Computed values

AgBPb (P6_3/mmc) | LDA | ΔHf 1.16 eV/atom
Pt10GaAlP2 (Pmmm) | SevenNet-0 (machine-learned potential) | frequency of the lowest Γ-point optical mode (negative values denote imaginary frequencies) 29.31 cm^-1
AlN (F-43m), +1.5% uniaxial strain along [111], other dimensions held | PBE+D4 | frequency of the lowest Γ-point optical mode (negative values denote imaginary frequencies) 636.6 cm^-1 | relative permittivity εr (electronic contribution, averaged over directions) 4.604 | directionally averaged long-wavelength refractive index 2.146 | signed birefringence (nε − nω) 0.012; vs observed: unstrained AlN (P63mc): refractive index = 2.15 (infrared); unstrained AlN (zinc blende, F-43m): electronic permittivity = 4.2
cubic Laves phase YAl2, +0.5% isotropic strain within the (001) plane | GGA-PBE | density of states N(E) averaged over approximately EF ± 0.2 eV 0.592 states/eV per atom | energy relative to the unstrained structure 0.576 meV/atom | mean biaxial stress (tension positive) 0.945 GPa
pyrochlore Y2Mn2O7, -1% isotropic strain within the (110) plane | GGA-PBEsol | maximum site-projected spin moment 2.770 μ_B | energy relative to the unstrained structure 2.977 meV/atom | mean biaxial stress (tension positive) -4.116 GPa
CaAl2ZrO6 (R32) | GGA-PBEsol | mh* (harmonic average over directions) 0.976 m_e
zinc-blende CuCl (F-43m) | SevenNet-0 (machine-learned potential) | modulus of rigidity (Hill average) 12.04 GPa | E_VRH 33.90 GPa | elastic stiffness coefficient c11 69.98 GPa | elastic stiffness coefficient c12 56.55 GPa | elastic stiffness coefficient c44 17.80 GPa | Poisson's ratio (Hill) 0.407; vs observed: shear modulus = 8.9 GPa, Young's modulus = 24.8 GPa, C11 = 45.4 GPa (single crystal, 300 K), C12 = 36.3 GPa (single crystal, 300 K), C44 = 13.6 GPa (nantokite), Poisson's ratio = 0.396 (zincblende, Hill average from single-crystal stiffnesses, ultrasonic pulse)
GeBiInSe4, nanosheet | r²SCAN | calculated electronic band gap 0.54 eV
TiO2 (P4_2/nmc) | GGA-PBE | ΔHf -2.89 eV/atom; vs observed: TiO2 (phase not stated): formation enthalpy = -938.7 kJ/mol (298 K)
Al2InGaTeSe3, nanosheet, under an in-plane biaxial strain of -2% | LDA (remark: doubtful) | ionisation energy 5.70 eV
WMo5 (P2/m), -0.5% uniaxial strain along [100] | EAM (force field) | energy relative to the unstrained structure 0.393 meV/atom | σ_uniaxial (tensile > 0) -1.615 GPa
wurtzite AlP (P63mc), on the lattice of GaP | HSE | calculated minimum direct band gap 3.206 eV; vs observed: unstrained AlP (F-43m): smallest direct gap = 3.6 eV (298 K)
Sc4C2Ge (R3m) | rev-vdW-DF2 | density of states N(E) averaged over approximately EF ± 0.2 eV 0.810 states/eV per atom
Ga3AlN2P2 (P3m1), +2% isotropic strain within the (11-20) plane | GGA-PBEsol | calculated electronic band gap 0.00 eV
NbS2 (P-3m1) | LDA | bulk modulus B0 57 GPa; vs observed: NbS2 (phase not stated): bulk modulus = 57 GPa
Ag3CuNi2Sn2 (Pm), [100], [010] shear strain component = +6.75% | GGA-PBE | density of states N(E) averaged over approximately EF ± 0.2 eV 0.430 states/eV per atom
Pb3Zr2S7 (I4/mmm) | PET-OMat-S (machine-learned potential) | frequency of the lowest Γ-point optical mode (negative values denote imaginary frequencies) -106.3 cm^-1
K2HgTiTe4 (I-42m), -4.5% isotropic strain within the (001) plane | MACE-MPA-0+D3(BJ) (machine-learned potential) (remark: without LO-TO splitting) | maximum zone-center phonon frequency (no LO-TO splitting) 257 cm^-1
Sr3HfTiO7 (I4mm) | GGA-PBE | ΔHf -3.20 eV/atom
Cs2PbSnF6 (P4/mmm) | GGA-PBEsol | ΔHf -2.46 eV/atom
TaNiAl2 (I4/mmm), at 4.5 GPa | LDA (VWN) | calculated electronic band gap 0.00 eV
YGa2AlO6 (R3) | SevenNet-l3i5 (machine-learned potential) | frequency of the lowest Γ-point optical mode (negative values denote imaginary frequencies) 152.2 cm^-1
Ga4PAs3 (Pmm2) | PET-MAD-S 1.6 (machine-learned potential) | bulk modulus B0 66 GPa
FeCoPd2 (Cmmm) | GGA-PBEsol | density of states N(E) averaged over approximately EF ± 0.2 eV 0.947 states/eV per atom | average Fermi velocity 2.932 10⁵ m/s | spin polarization near the Fermi level -68.86 % | maximum site-projected spin moment 3.095 μ_B
CdHgSSe (Pmm2), +3.6% biaxial strain in the (001) plane, other dimensions held | Stillinger-Weber (force field) | energy relative to the unstrained structure 26.39 meV/atom | mean biaxial stress (tension positive) 4.170 GPa
In2GaAlN4 (P3m1), +1% biaxial strain in the (0001) plane | GGA-PBEsol | perpendicular strain ε⊥ along the (0001) normal -0.644 %
Mg2AsBr (R-3m), +1% biaxial strain in the (10-10) plane, other dimensions held | PET-OMAD-S (machine-learned potential) | energy relative to the unstrained structure 1.314 meV/atom | mean biaxial stress (tension positive) 0.925 GPa
TiNi6Ge3Si3 (P-6m2) | GGA-PBEsol | mean atomic volume 12.3 Å3/atom
ZnO (P4_2/mnm) | GW (G₀W₀@PBE) | calculated minimum direct band gap 1.799 eV; vs observed: ZnO (P63mc): band gap = 3.3 eV (298 K)
MoMn2Si (Fm-3m) | PET-OMat-S (machine-learned potential) | modulus of rigidity (Hill average) 104.5 GPa | E_VRH 276.9 GPa | elastic stiffness coefficient c11 414.3 GPa | elastic stiffness coefficient c12 188.3 GPa | elastic stiffness coefficient c44 99.14 GPa | Poisson's ratio (Hill) 0.325
AuAgO8Br2 (R3m), at 1.5 GPa | PBE+D3(BJ) | calculated electronic band gap 0.26 eV
Cd4N6ICl (C2) | vdW-DF-cx | mean atomic volume 14.5 Å3/atom